Simulation summary

Compound; Symmetry; System; Method; Remark; Result; measured
ZnV2O4; I41/amd; +2.4% uniaxial strain along [110]; DFT (LDA); -; "density of states within about 0.4 eV of the Fermi level 0.695 states/eV per atom; largest spin moment on one atom 1.458 μB"; unstrained ZnV2O4 (I41/amd): ordered moment 0.65 μB (for V, 1.8 K, neutron powder diffraction)
InAlS3; P63/mmc; -0.5% uniaxial strain along [11-20]; DFT (PBEsol); without LO-TO splitting; top optical phonon 452 cm-1; -
SrSbP; P4/nmm, #129; +1.6% biaxial strain in the (001) plane; DFT (r2SCAN); -; "energy relative to the unstrained cell 5.348 meV/atom; mean in-plane stress, positive in tension 1.814 GPa"; -
Fe4Co3Ni; P4/mmm; -; DFT (PBE); -; net moment 2.16 μB/atom; -
AlZr2NbO8; I-4, #82; -; HSE06@PBE; -; computed smallest direct gap 5.194 eV; -
beta-Li3PO4; Pmn21; +2.4% uniaxial strain along [001]; DFT (PBE); -; volume 10.1 Å³/atom; unstrained Li3PO4 (Pmn21): volume 9.72 Å³/atom (diffraction)
HgMnTe2; P-4m2, #115; +1.5% biaxial strain in the (001) plane; DFT (LDA); -; volume 31.1 Å³/atom; -
CoBi; P63/mmc, #194; -; AM05; -; energy of formation 0.34 eV/atom; -